Q: What does DFT-PBEsol give for ordered Hf0.5Ti0.5O2 in P21/m?
A: The computed band gap is 2.81 eV.
In the lab, Hf0.5Ti0.5O2 (orthorhombic, Pbcn) shows an optical gap of 3.42 eV (nanostructure, nanocrystalline sputtered film, allowed indirect transition, optical transmission).

Task: estimate the DFT-PBE result for the (100) MnP-type MoAs surface in Pnma (9.1 Å thick).
Answer: computed band gap 0.00 eV

Q: What does revTPSS give for the (110) chalcopyrite LiInSe2 surface in I-42d (8.4 Å thick)?
A: The computed band gap is 2.10 eV.
Measurements on bulk LiInSe2 (orthorhombic, Pna21) find a band gap of 2.86 eV (direct).

Q: What does DFT (LDA) give for TaTi3 intermetallic in Fm-3m?
A: The computed band gap is 0.00 eV.
Experimentally, TaTi3 (phase not stated) has a band gap of 0 eV (a metal, no gap).

Q: What does DFT-PBE give for Ge2SiN4 in P21/m?
A: The computed band gap is 2.67 eV.

Q: What does hybrid DFT (HSE06) give for a (110)-oriented surface of RuAl2 intermetallic in I4/mmm (17.8 Å thick)?
A: The computed band gap is 0.00 eV.
Measurements on bulk RuAl2 (Fddd) find a band gap of 0.3 eV (polycrystal, 95% dense, Arrhenius fit of resistivity above 500 K).

Task: estimate the hybrid DFT (HSE06) result for a (101)-oriented surface of thallium selenide (TlSe) in I4/mcm (10.3 Å thick).
Answer: computed band gap 1.12 eV
In experiments on bulk TlSe (I4/mcm), the band gap is 0.74 eV (298 K).

Task: estimate the DFT-PBEsol result for vanadium iron bismuth arsenide (V2Fe2BiAs) in P-4m2.
Answer: computed band gap 0.21 eV

Q: What does LAK give for Ag3BiSe3 in R3c?
A: The computed band gap is 1.10 eV.

Task: estimate the vdW-DF-cx result for a sheet of Sn2GeSe6 in C2/m (2 layers).
Answer: computed band gap 0.23 eV

Q: What does rev-vdW-DF2 give for a (111)-oriented surface of VIr3 intermetallic in Pm-3m (8.8 Å thick)?
A: The computed band gap is 0.00 eV.

Q: What does DFT (LDA) give for a freestanding sheet of ordered SnS0.5Se0.5 in Amm2 (layer count 2) (remark: doubtful)?
A: The computed band gap is 0.57 eV.